Q: What does SevenNet-l3i5 (machine-learned potential) give for YAl2Si2 (yttrium aluminum silicide) [P-3m1]?
A: The volume is 20.2 Å³/atom.
When it is measured, the volume is 20.06 Å³/atom (diffraction).

Task: estimate the r2SCAN result for intermetallic FeCoNi [P3m1].
Answer: magnetic moment 1.75 μB/atom
Experiment gives Fe0.3333Co0.3333Ni0.3333 (alloy, Fm-3m) a saturation moment per atom of 1.7 μB (5 K, SQUID magnetometry).

Task: estimate the MACE-MPA-0+D3(BJ) (machine-learned potential) result for Mg2Cd2CaZnSe6 [Cm].
Answer: formation energy -1.00 eV/atom

Task: estimate the PBE+D3(BJ) result for InTaS2Se2 [Pm] (remark: without LO-TO splitting).
Answer: highest zone-center phonon 328 cm-1

Q: What does SevenNet-0 (machine-learned potential) give for intermetallic Ni8In3Bi [P-6m2] (under 3 GPa)?
A: The volume is 14.2 Å³/atom.

Q: What does HSE06@PBE give for GeSi5 [Imm2] (shear strain of +2.4% between the [100] and [001] directions)?
A: The calculated smallest direct gap is 1.651 eV.

Q: What does PET-OMat-S (machine-learned potential) give for 4H-zinc sulphide?
A: The formation energy is -0.82 eV/atom.
In experiments on ZnS (cubic, F-43m), the formation enthalpy is -205.2 kJ/mol (298 K).

Task: estimate the r2SCAN result for intermetallic Al3Ni2 [R-3m].
Answer: formation energy -0.11 eV/atom
In the lab, Al3Ni2 (P-3m1) shows a formation enthalpy of -67.5 kcal/mol (298 K).

Task: estimate the PET-OMAD-S (machine-learned potential) result for RbW2O6 (rubidium tungsten oxide) [Fm-3m].
Answer: longitudinal speed of sound in a polycrystal 7.174 km/s, transverse speed of sound in a polycrystal 4.152 km/s and elastic Debye temperature 583.1 K

Q: What does PBEsol give for SrLa2Sn3O9 [P-3m1] (at 10 GPa)?
A: The density of states within about 0.4 eV of the Fermi level is 0.436 states/eV per atom.

Task: estimate the PET-OMAD-S (machine-learned potential) result for ordered LiCl0.75Br0.25 [Cmmm].
Answer: shear modulus (Hill average) 21.45 GPa and Young's modulus (Hill average) 53.13 GPa

Q: What does HSE06@PBE give for bismuth oxyselenide [I4/mmm] (under 3 GPa)?
A: The calculated band gap is 1.21 eV.